Computed values

## hexagonal tantalum disilicide, under biaxial strain of -0.75% in the (11-20) plane
LDA results
DOS within ~0.2 eV of E<sub>F</sub>: 0.332 states/eV per atom

## CaSrSn<sub>2</sub>O<sub>6</sub> [#123]
PBEsol results
remark: doubtful
harmonic mean of the directional hole effective masses: 0.992 m₀

## WMoRu2Co4 [Amm2], +3% biaxial strain in the (001) plane
PBEsol results
a-axis length: 4.263 Å
unit-cell parameter b: 5.337 Å
c lattice constant: 8.800 Å
density: 11.91 g/cc
mean nearest-neighbour distance: 2.511 Å
d<sub>min</sub>(Co–first shell): 2.499 Å

## monoclinic ZrO2 [P21/c]
GLLB-SC results
remark: doubtful
harmonic mean of the directional hole effective masses: 3.961 m₀

## Ba2GaTaO6 [P4/mmm], -1.2% biaxial strain in the (100) plane
PBEsol results
remark: without LO-TO splitting
highest phonon wavenumber at q = 0 (without LO–TO splitting): 733 cm⁻¹

## ZrSi<sub>2</sub>O<sub>6</sub> [#21], under biaxial strain of +3.6% in the (001) plane
SevenNet-0+D3(BJ) (machine-learned potential) results
cell volume per atom: 18 Å3/atom

## rock-salt indium nitride, +1.5% shear deformation between [110] and [001]
PW91 results
DOS at the Fermi level: 0.012 states/eV per atom
elastic strain energy: 1.056 meV/atom
shearing stress: 1.745 GPa

## Sc<sub>2</sub>BiAlO<sub>6</sub> [#187]
PBEsol results
remark: without LO-TO splitting
highest phonon wavenumber at q = 0 (without LO–TO splitting): 840 cm⁻¹

## ZnBi<sub>2</sub>TiO<sub>6</sub> [#146]
MACE-MPA-0 (machine-learned potential) results
enthalpy of formation: -2.0 eV per atom

## Sr<sub>2</sub>HfMnO<sub>6</sub> [#123]
PBE results
remark: not the ground state
highest spin moment of any atom: 2.373 μ_B

## Mg2GeSiN4 [I-4]
PBEsol results
cell volume per atom: 11 Å3/atom

## CuPt-ordered Ga<sub>0.5</sub>Al<sub>0.5</sub>As
PBEsol results
remark: without LO-TO splitting
highest phonon wavenumber at q = 0 (without LO–TO splitting): 358 cm⁻¹

## lanthanum disilicide (LaSi<sub>2</sub>) [#191]
PBEsol results
remark: without LO-TO splitting
highest phonon wavenumber at q = 0 (without LO–TO splitting): 400 cm⁻¹

## B3 silver chloride, +3% uniaxial deformation along [110], cell otherwise fixed
GW (G0W0@PBE) results
calculated energy band gap: 2.9 eV
lab value: unstrained AgCl (Fm-3m): band gap = 3.0 eV

## Ga<sub>4</sub>PAsSb<sub>2</sub> [#1], Cm-ordered, unlike-pair fraction 46%
r²SCAN results
DOS within ~0.4 eV of E<sub>F</sub>: 0.035 states/eV per atom

## gallium phosphide (GaP)
GFN1-xTB (tight binding) results
cell volume per atom: 23 Å3/atom
lab value: volume = 20.24 Å³/atom (diffraction)

## hafnium silicate (HfSiO<sub>4</sub>) [#109]
HSE06@PBE results
calculated energy band gap: 5.0 eV
lab value: HfSiO4 (amorphous): band gap = 6.0 eV

## SiSe2 [P6222]
PBE+D3(BJ) results
cell volume per atom: 32 Å3/atom
lab value: SiSe2 (Ibam): volume = 28.25 Å³/atom (diffraction)

## Y<sub>2</sub>Sc<sub>3</sub>N<sub>5</sub> [#12]
PBE results
a-axis length: 10.97 Å
unit-cell parameter b: 3.316 Å
c lattice constant: 8.131 Å
density: 4.941 g/cc
mean nearest-neighbour distance: 2.265 Å
conventional unit cell angle β: 119.6 degrees

## bismuth sodium titanate (NaBiTi<sub>2</sub>O<sub>6</sub>) [#99]
PBE results
remark: doubtful: it relaxed to a cell whose proportions differ from the given one's by over 8%
calculated energy band gap: 2.4 eV
lab value: Bi0.5Na0.5TiO3 (rhombohedral perovskite, R3c): band gap = 3.3 eV

## MnFePd<sub>3</sub>Pt<sub>3</sub> [#38]
LDA results
calculated energy band gap: 0.0 eV

## MnFe<sub>2</sub>Al [#139]
PET-OMat-S (machine-learned potential) results
cell volume per atom: 11 Å3/atom

## TiNiGeSi [#6]
PBE results
enthalpy of formation: -0.4 eV per atom

## CoRh [#123], under 3 GPa
PBE results
cell volume per atom: 12 Å3/atom

## Co<sub>3</sub>Cu [#164]
PET-OMat-S (machine-learned potential) results
B<sub>0</sub>: 164 GPa

## RbSr3AsSe2 [P4/mmm], -2% biaxial strain in the (001) plane
vdW-DF-cx results
calculated energy band gap: 0.0 eV

## D022 Mn<sub>3</sub>Ga [#139]
PBEsol results
cell volume per atom: 12 Å3/atom

## boron nitride (BN) [#42], under 2 GPa
GFN1-xTB (tight binding) results
calculated minimum direct band gap: 3.771 eV
lab value: BN (hexagonal (layered), P63/mmc): smallest direct gap = 6.42 eV (film, 300 K, photocurrent excitation spectroscopy)

## Cs<sub>3</sub>ErBr<sub>6</sub> [#225]
PBEsol results
a-axis length: 12.14 Å
density: 3.884 g/cc
mean nearest-neighbour distance: 3.113 Å

## HfAu<sub>2</sub> [#139], under 2 GPa
MACE-MPA-0 (machine-learned potential) results
remark: without LO-TO splitting
highest phonon wavenumber at q = 0 (without LO–TO splitting): 152 cm⁻¹

## HfTa<sub>3</sub>C<sub>4</sub> [#221]
PBEsol results
enthalpy of formation: -0.8 eV per atom

## LaYSc<sub>2</sub>In<sub>2</sub>N<sub>6</sub> [#5], under 2 GPa
SevenNet-0 (machine-learned potential) results
cell volume per atom: 13 Å3/atom